* CuTa (No. 194): PBE average volume per atom 16.5 A^3/atom
* Bi2SbSe3 (No. 164): r2SCAN average volume per atom 27.3 A^3/atom
* AlRuBi2O6 (No. 148): PBEsol average volume per atom 11.5 A^3/atom
* MgCo4Ge (No. 187): PW91 average volume per atom 12.1 A^3/atom
* HfTi2VO8 (Cmmm): LDA average volume per atom 10.4 A^3/atom
* w-BN, uniaxial strain ∥ [11-20]: +3%: PET-OMAD-S (machine-learned potential) average volume per atom 6.0 A^3/atom [experimental value: unstrained BN (F-43m): volume 5.91 Å³/atom (diffraction)]
* LaInGe (P-6m2): PBEsol average volume per atom 25.9 A^3/atom
* CsCl-type RuSi (Pm-3m), +2% biaxial strain in the (001) plane: PET-OMat-S (machine-learned potential) average volume per atom 13.0 A^3/atom
* MoSTe (P3m1): PBE+D3(BJ) average volume per atom 20.4 A^3/atom
* HgCd3STe3 (No. 6), under biaxial strain of +0.5% in the (100) plane: PET-OMAD-S (machine-learned potential) average volume per atom 32.0 A^3/atom
* HfTi3O8 (C222): SevenNet-0 (machine-learned potential) average volume per atom 12.4 A^3/atom
* CdCaGe (No. 189): PBEsol average volume per atom 22.1 A^3/atom
* In7Li (No. 187): MACE-MPA-0 (machine-learned potential) average volume per atom 25.9 A^3/atom
* CsCl-type SiCo (No. 221): LDA average volume per atom 10.2 A^3/atom
* GaScO3 (No. 161), 2.5 GPa: CHGNet 0.3.0 (machine-learned potential) average volume per atom 10.8 A^3/atom
* Ti2HfPb3O9 (No. 123): MACE-MPA-0+D3(BJ) (machine-learned potential) average volume per atom 13.0 A^3/atom
* RuWCN (P-6m2), at 9 GPa: PBEsol average volume per atom 9.8 A^3/atom
* Al2TiCo (No. 123): PBE average volume per atom 13.9 A^3/atom
* Ga4N3As (No. 38), 1.5 GPa: LDA average volume per atom 13.5 A^3/atom
* zinc blende CdSe (No. 216): PBE average volume per atom 29.7 A^3/atom [experimental value: CdSe (P63mc): volume 28.05 Å³/atom (diffraction)]
* W2S3Se (P-6m2): GFN1-xTB (tight binding) average volume per atom 17.4 A^3/atom
* Zn3SSeTe (P3m1), -1% biaxial strain in the (0001) plane: Stillinger-Weber (force field) average volume per atom 23.6 A^3/atom
* C15 LaAl2: PET-OMAD-S (machine-learned potential) average volume per atom 21.6 A^3/atom
* AlAg2Li (No. 221): r2SCAN average volume per atom 15.5 A^3/atom [experimental value: AlAg2Li (Fm-3m): volume 15.74 Å³/atom (diffraction)]